Computed values

Ru9Pt (P-6m2), (10-10) plane strained biaxially by -1.5% | PBEsol | volume 13.2 Å3/atom
VNbC (P2/m) | PET-OMat-S (machine-learned potential) | volume 12.6 Å3/atom
NaAgClBr (R3m), (0001) plane strained biaxially by +3% | MACE-MPA-0 (machine-learned potential) | volume 25.5 Å3/atom
Al2InGaO6 (R3), (0001) plane strained biaxially by -2% | PBE | volume 9.7 Å3/atom
Ga3AlAs3Sb (P3m1), (10-10) plane strained biaxially by -1.2% | PBEsol | volume 23.9 Å3/atom
Cd3Hg3Zn2Se8 (Cmm2), (001) plane strained biaxially by +2.4% | r2SCAN | volume 27.8 Å3/atom
In3Ga4AlSb8 (Pm) | PBE | volume 32.4 Å3/atom
simple cubic tin, at p = 1 GPa | PET-OMAD-S (machine-learned potential) | volume 27.2 Å3/atom [lab value: Sn (I41/amd) at ambient pressure: volume 27.06 Å³/atom (298 K, diffraction)]